| Crystal | Symmetry | Case | observed | Functional | Remark | Result |
|---|---|---|---|---|---|---|
| trigonal In₃GaN₃As | P3m1 | under biaxial strain of +1% in the (11-20) plane | - | GFN1-xTB (tight binding) | - | volume 18 Å³ per atom |
| orthorhombic ordered Mg₀.₄Hg₀.₆Te | Imm2 | - | - | LAK | doubtful: it includes the strain energy of another functional's geometry | formation energy -0.4 eV per atom |
| rhombohedral CdCuSSe | R3m | - | - | AM05 | - | density of states within about 0.4 eV of the Fermi level 0.529 states/eV per atom |
| LaFeGa2O6 | I-42m | - | - | DFT (PBEsol) | - | volume 11 Å³ per atom |
| trigonal Al₃NPAs | P3m1 | uniaxial [0001] strain of -1.5% | - | PBE+D3 | - | volume 18 Å³ per atom |
| trigonal Li₃LaBi₂ | P-3m1 | (0001) plane strained biaxially by +2%, remaining dimensions unchanged | - | PBE+D3(BJ) | - | energy relative to the unstrained cell 5.959 meV/atom; mean in-plane stress, positive in tension 1.905 GPa |
| wurtzite InAs | P63mc | - | InAs (F-43m): Poisson's ratio = 0.28 (polycrystal), Knoop hardness = 381 kgf/mm², or 3.74 GPa (300 K), longitudinal speed of sound = 4.28 km/s, transverse speed of sound = 2.35 km/s; InAs (sphalerite, F-43m): Debye temperature = 249 K (0 K) | BLYP | doubtful | elastic constant C44 19.26 GPa; Poisson's ratio (Hill average) 0.256; Vickers hardness (empirical estimate) 3.361 GPa; longitudinal speed of sound in a polycrystal 3.705 km/s; transverse speed of sound in a polycrystal 2.122 km/s; elastic Debye temperature 221.4 K |
| cubic CrIr₃ | Pm-3m | - | - | DFT (PBEsol) | - | lowest optical phonon at the zone centre (negative if imaginary) 125.9 cm⁻¹ |
| orthorhombic RuCoNiSi₆ | Imm2 | [100]–[001] shear strain: +4.5% | - | DFT (LDA) | - | computed band gap 0.0 eV |
| cubic CaTiO3 | Pm-3m | - | CaTiO3 (Pnma): Debye temperature = 750 K; CaTiO3 (perovskite, Pnma): Poisson's ratio = 0.25, longitudinal speed of sound = 8.84 km/s (isotropic aggregate), transverse speed of sound = 5.07 km/s (isotropic aggregate) | DFT (PBEsol) | - | Poisson's ratio (Hill average) 0.255; longitudinal speed of sound in a polycrystal 9.210 km/s; transverse speed of sound in a polycrystal 5.281 km/s; elastic Debye temperature 776.9 K |
| orthorhombic ordered Hf₀.₅Ti₁.₅CN | Pmm2 | uniaxial [010] strain of +3% | - | GFN1-xTB (tight binding) | - | energy relative to the unstrained cell 9.731 meV/atom; uniaxial stress, positive in tension 9.403 GPa |
| 4H-germanium | - | - | Ge (Fd-3m): volume = 22.63 Å³/atom (298 K, diffraction) | GFN1-xTB (tight binding) | - | volume 24 Å³ per atom |
| orthorhombic Zn₂NBr | Pnma | (100) plane strained biaxially by +2.4%, remaining dimensions unchanged | - | MACE-MPA-0+D3(BJ) (machine-learned potential) | - | energy relative to the unstrained cell 7.461 meV/atom; mean in-plane stress, positive in tension 2.628 GPa |
| rock-salt tantalum(IV) carbide | Fm-3m | - | - | revPBE | - | density of states within about 0.2 eV of the Fermi level 0.322 states/eV per atom; mean Fermi velocity 9.472 10⁵ m/s |
| tetragonal ordered HgS₀.₂₅Te₀.₇₅ | P-4m2 | - | - | DFT (PBE) | - | density 7.379 g/cm³; mean distance to the nearest neighbour 2.791 Å; lattice constant a 4.604 Å; lattice constant c 12.93 Å; mean distance from the Hg site to its 4 nearest neighbours 2.815 Å |
| rock-salt sodium iodide | - | - | static permittivity = 7.28 (298 K) | r2SCAN+D3(BJ)-ATM | - | static dielectric constant 7 |
| cubic ordered ZnTe₀.₂₅Se₀.₇₅ | P-43m | - | - | TASK | - | hole mass (harmonic mean over directions) 0.311 m_e |
| orthorhombic ordered AlP₀.₂₅As₀.₅Sb₀.₂₅ | Pmm2 | - | - | GFN1-xTB (tight binding) | without LO-TO splitting | highest zone-center phonon 413 cm⁻¹ |
| tetragonal RuNiCuAl | P4mm | - | - | SevenNet-0 (machine-learned potential) | doubtful: it relaxed to a cell whose proportions differ from the given one's by over 8% | shear modulus (Hill average) 41.06 GPa; Young's modulus (Hill average) 114.3 GPa; elastic constant C11 193.2 GPa; elastic constant C12 162.0 GPa; elastic constant C13 170.7 GPa; elastic constant C33 209.7 GPa |
| TiHfO4 | Pmma | - | - | DFT (PBE) | without LO-TO splitting | highest zone-center phonon 980 cm⁻¹ |
| tetragonal BaTe₃ (barium tritelluride) | P-42₁m | uniaxial [100] strain of +1.2% | - | PET-OMat-S (machine-learned potential) | - | volume 36 Å³ per atom |
| Sn5C3 | P-43m | - | - | DFT (LDA) | - | shear modulus (Hill average) 52.57 GPa; Young's modulus (Hill average) 133.9 GPa; elastic constant C11 152.3 GPa; elastic constant C12 71.91 GPa; elastic constant C44 62.91 GPa; Poisson's ratio (Hill average) 0.274 |
| FeVO4 | Cmcm | - | FeVO4 (P-1): ordered moment = 4.51 μB (for Fe, the largest of three sites, along the ellipse's major axis, at 2 K, by neutron diffraction) | DFT (r2SCAN) | - | largest spin moment on one atom 4.131 μB |
| rhombohedral Eu₃FeZn₅ | R-3 | - | - | PBE+U | - | volume 23 Å³ per atom |
| orthorhombic CrMnS₄ | Cmmm | - | - | DFT (PBEsol) | not the ground state | density of states within about 0.2 eV of the Fermi level 0.748 states/eV per atom; spin polarisation near the Fermi level 45.84 %; largest spin moment on one atom 2.592 μB |
| HfNi12Ga3 | P4/mmm | +2% biaxial strain in the (001) plane, other dimensions held | - | DFT (LDA) | - | largest spin moment on one atom 0.059 μB; energy relative to the unstrained cell 11.96 meV/atom; mean in-plane stress, positive in tension 8.594 GPa |
| monoclinic ordered WSe₁.₇₅S₀.₂₅ | Cm | - | - | PET-OMat-S+D3(BJ) (machine-learned potential) | - | volume 20 Å³ per atom |
| rhombohedral MgS₂ | R-3m | - | - | r2SCAN+D4 | - | bulk modulus 65 GPa |
| TaNbN2 | Pmc21 | - | - | revPBE | - | density of states within about 0.2 eV of the Fermi level 0.294 states/eV per atom |
| cubic ZrSe₂ (zirconium(IV) selenide) | Fm-3m | - | - | DFT (r2SCAN) | - | mean Fermi velocity 3.224 10⁵ m/s; elastic constant C11 179.9 GPa; elastic constant C12 46.55 GPa; elastic constant C44 -3.32 GPa |
| trigonal GeC₅ | P3m1 | under biaxial strain of -1.2% in the (0001) plane | - | DFT (LDA) | - | hole mass (harmonic mean over directions) 0.479 m_e; energy relative to the unstrained cell 5.305 meV/atom; mean in-plane stress, positive in tension -9.802 GPa |
| orthorhombic Pd₂GeAl | C222 | - | - | DFT (PBEsol) | - | density of states within about 0.2 eV of the Fermi level 0.450 states/eV per atom; mean Fermi velocity 5.916 10⁵ m/s |